DFT results

In the lab, unstrained InSe (P63/mmc) shows a highest zone-centre phonon of 227 cm⁻¹ (micro-Raman at room temperature). beta-InSe in P63/mmc (+1% uniaxial strain along [11-20], other dimensions held) was studied in LDA (remark: without LO-TO splitting), where its maximum zone-center phonon frequency (no LO-TO splitting) equals 229 cm^-1.
Within r2SCAN, BeHgCdSe3 in Imm2 (remark: without LO-TO splitting) is found to have a maximum zone-center phonon frequency (no LO-TO splitting) of 467 cm^-1.
Within rVV10, Zr2S2SeTe in P3m1 (+1.5% biaxial strain in the (0001) plane) (remark: without LO-TO splitting) is found to have a maximum zone-center phonon frequency (no LO-TO splitting) of 292 cm^-1.
Within r2SCAN, BaHfF6 in R-3m (remark: without LO-TO splitting) is found to have a maximum zone-center phonon frequency (no LO-TO splitting) of 608 cm^-1.
KOsF6 in R-3 was studied in vdW-DF-cx (remark: without LO-TO splitting), where its maximum zone-center phonon frequency (no LO-TO splitting) equals 657 cm^-1.
Within MACE-MPA-0 (machine-learned potential), tetragonal Mg$_{2}$NbPd$_{3}$ in P4/mmm (biaxially strained by -1% in the (100) plane) (remark: without LO-TO splitting) is found to have a maximum zone-center phonon frequency (no LO-TO splitting) of 279 cm^-1.
When unstrained Bi (rhombohedral, R-3m) is measured, the highest zone-centre phonon is 100 cm⁻¹ (inelastic neutron scattering). Within PBEsol, rhombohedral Bi in R-3m (-1.5% uniaxial strain along [1-100]) (remark: without LO-TO splitting) is found to have a maximum zone-center phonon frequency (no LO-TO splitting) of 99 cm^-1.
Within r2SCAN, trigonal Cd$_{3}$Zn$_{3}$SeTe$_{5}$ in P3m1 (at 1.5 GPa) (remark: without LO-TO splitting) is found to have a maximum zone-center phonon frequency (no LO-TO splitting) of 225 cm^-1.
Within MACE-MPA-0 (machine-learned potential), L12 NbZn$_{3}$ (remark: without LO-TO splitting) is found to have a maximum zone-center phonon frequency (no LO-TO splitting) of 237 cm^-1.
Within r2SCAN, orthorhombic MnP in Cmcm (remark: without LO-TO splitting) is found to have a maximum zone-center phonon frequency (no LO-TO splitting) of 490 cm^-1.
tetragonal FeCo$_{2}$PdN in P4/mmm was studied in PBEsol (remark: without LO-TO splitting), where its maximum zone-center phonon frequency (no LO-TO splitting) equals 618 cm^-1.
monoclinic CaIn$_{2}$O$_{4}$ in P2$_{1}$/m was studied in r2SCAN+D3(BJ) (remark: without LO-TO splitting), where its maximum zone-center phonon frequency (no LO-TO splitting) equals 597 cm^-1.